Computed values

BiVSe4 (P21/m, no. 11), starting from the P21 structure by PET-OMat-S (machine-learned potential) => Debye temperature derived from elastic moduli 87.18 K
Heusler Co2MnGa (Fm-3m, no. 225) by PBEsol => Debye temperature derived from elastic moduli 483.7 K [measured: Debye temperature = 360 K (L21 full Heusler, single crystal, calorimetric, specific heat)]
SiGe (Pmma, no. 51) by GFN1-xTB (tight binding) => Debye temperature derived from elastic moduli 380.1 K
BaHfZn2 (P4/mmm, no. 123) by PBEsol => Debye temperature derived from elastic moduli 223.2 K
NaBeAs (F-43m, no. 216) by PET-MAD-S 1.6 (machine-learned potential) => Debye temperature derived from elastic moduli 374.6 K
GeZr2O6 (C2, no. 5) by PBE => Debye temperature derived from elastic moduli 220.2 K
L12 Fe3Au by PBEsol => Debye temperature derived from elastic moduli 353.8 K
CaHgOS (P63mc, no. 186) by LDA => Debye temperature derived from elastic moduli 220.2 K